Calculated properties

When Zn3Si2GeP6 (C2) is calculated with HSE06, the density ρ is 3.649 g/cm3, the nearest-neighbor distance averaged over all atoms is 2.300 Å, the unit-cell edge length a is 12.22 Å, the lattice constant b is 5.305 Å, the c lattice constant is 7.646 Å and the angle between the a and c axes of the conventional cell is 110.3 deg.
We ran r²SCAN on Ga5N4P (R3m) and found that its calculated bandgap energy is 0.00 eV.
We ran HSE06 on Sn2AsSe (R-3m) and found that its electronic DOS in a window of about ±0.2 eV centered on the Fermi energy is 0.469 states/eV per atom and its average band velocity magnitude at E_F is 7.294 10⁵ m/s.
We ran PET-OMAD-S (machine-learned potential) on ZnZr6Sn (P-6m2) and found that its formation energy from the elements is -0.27 eV/atom.
We ran HISS on In3GaAsBi3 (R3m) and found that its volume is 33.4 Å3/atom.
We ran LDA on ZrTe2 (R-3m) (+1% biaxial strain in the (0001) plane, other dimensions held) (remark: without LO-TO splitting) and found that its highest-frequency Γ mode without LO–TO splitting is 213 1/cm.
We ran HSE06 on ScPd2Zn2 (P-3m1) and found that its calculated bandgap energy is 0.00 eV.
When YScInN3 (P3m1) is calculated with PET-MAD-S 1.6 (machine-learned potential), the elastic constant C44 is 88.58 GPa, the Poisson's ratio from the Hill-averaged bulk and shear moduli is 0.247, the aggregate compressional wave velocity V_P is 7.070 km s⁻¹, the S-wave velocity of the polycrystalline material is 4.100 km s⁻¹ and the Debye temperature (elastic) is 579.1 K.
We ran PBEsol+DMFT on Pd2Ni3In3 (P-62m) and found that its largest screened d-shell local moment in the paramagnetic phase is 0.111 μB, its largest unscreened (instantaneous) d-shell local moment is 0.972 μB and its effective mass enhancement is 1.410.
When ordered Mg0.25Zn0.25Cd0.5S0.25Te0.75 (Pm) is calculated with HSE06, the average nearest-neighbor distance around Zn (CN = 4) is 2.622 Å and the average nearest-neighbor distance around Cd (CN = 4) is 2.766 Å.
When Ir2CuSn (Fm-3m) is calculated with PET-OMat-S (machine-learned potential), the G_H is 69.79 GPa, the E_Hill is 188.0 GPa, the elastic constant C11 is 259.7 GPa, the elastic constant C12 is 176.7 GPa, the elastic constant C44 is 98.91 GPa and the Poisson's ratio from the Hill-averaged bulk and shear moduli is 0.347.
When ordered Mg0.8Zn0.2S0.6Se0.4 (Cm) is calculated with HSE06, the average nearest-neighbor distance around Zn (CN = 4) is 2.410 Å and the average nearest-neighbor distance around Mg (CN = 4) is 2.501 Å.
We ran PET-OMAD-S+D3(BJ) (machine-learned potential) on mercuric fluoride (HgF2) (Pnma) (uniaxially strained by +2% along [100]) and found that its volume is 12.7 Å3/atom. Experimentally, unstrained HgF2 (Fm-3m) has a volume of 14.17 Å³/atom (diffraction).
We ran GGA-PBEsol on Li7TaO6 (R3) ((11-20) in-plane biaxial strain of -2.25%, no out-of-plane cell relaxation) and found that its E_strain is 7.261 meV/atom and its avg. in-plane stress (+ = tension) is -5.931 GPa.
We ran HSE06 on ordered InP0.4Sb0.6 (I-4m2) and found that its volume is 31.1 Å3/atom.
When Rb2SeCl4I2 (I4/m) is calculated with GGA-PBEsol, the lowest zone-center optical phonon frequency (negative if imaginary) is 13.74 1/cm, the one-third of the trace of the high-frequency dielectric tensor is 4.787, the direction-averaged n(0) is 2.188 and the optical birefringence (extraordinary minus ordinary) is 0.446.
We ran GGA-PBEsol on VTi2S3Se3 (P3m1) (remark: doubtful: it includes the strain energy of another functional's geometry) and found that its formation energy from the elements is -1.14 eV/atom.
When Ti6CuTe2 (P-62m) is calculated with PET-OMAD-S (machine-learned potential), the formation energy from the elements is -0.43 eV/atom.
When ordered Cd0.5Hg0.5S0.5Te0.5 (R3m) (-2.4% equibiaxial strain in (10-10)) is calculated with r²SCAN, the E_strain is 6.972 meV/atom and the avg. in-plane stress (+ = tension) is -1.561 GPa.
When BaAg2GeSSe3 (P1) (uniaxially strained by +2% along [100]) is calculated with GW (G₀W₀@r2SCAN), the calculated bandgap energy is 1.33 eV.
We ran GGA-PBEsol on ordered Sr0.5Ca0.5O (R-3m) and found that its Debye temperature (elastic) is 521.8 K.
We ran HSE06 on AuAlS2 (P2/c) (under uniaxial strain of +2.25% in the [001] direction, other dimensions fixed) and found that its nearest-neighbor distance averaged over all atoms is 2.349 Å, its distance from sulfur to the closest atom in its first coordination shell is 2.339 Å and its longest S–neighbour distance in the first coordination sphere is 2.492 Å.
We ran LDA on ZnY4Se7 (Cm) and found that its formation energy from the elements is -1.68 eV/atom.
We ran r²SCAN on Pd2Pt2Al (C2/m) (constrained to the Ni2Pt2Al lattice) and found that its electronic DOS in a window of about ±0.2 eV centered on the Fermi energy is 0.680 states/eV per atom.
We ran r2SCANh on GaAl4AsSb4 (R3m) and found that its calculated E_g^dir is 0.526 eV.
We ran HSE06 on Cs3Au2Cl2Br3 (I4/mmm) and found that its electron band mass is 0.36 m0.
When strontium tungstate (SrWO4) (P2/c) is calculated with MN15-L, the calculated E_g^dir is 4.098 eV.
When SrRu2GeAs (I4mm) is calculated with r²SCAN, the lowest zone-center optical phonon frequency (negative if imaginary) is 116.9 1/cm.
When indium(I) selenide (In2Se) (P-3m1) is calculated with r2SCAN+D3(BJ), the electronic DOS in a window of about ±0.2 eV centered on the Fermi energy is 0.290 states/eV per atom and the average band velocity magnitude at E_F is 8.519 10⁵ m/s.
When Na2YScS4 (P-3m1) is calculated with r²SCAN, the mean phonon thermal conductivity κ_ph at a temperature of 300 K is 4.402 W/m·K, the 300 K lattice thermal conductivity (LTC) transverse to the c axis is 5.710 W/m·K, the κ_ph ∥ c at room temperature is 1.785 W/m·K and the average κ_L at room temperature (isotopically pure) is 4.416 W/m·K.
When tin disulfide (SnS2) (Pnnm) is calculated with vdW-DF-C09 (remark: doubtful: it relaxed to a cell whose proportions differ from the given one's by over 8%), the volume is 24.6 Å3/atom.
We ran r2SCAN+rVV10 on K2PdS2 (Cmc21) and found that its electron band mass is 0.79 m0.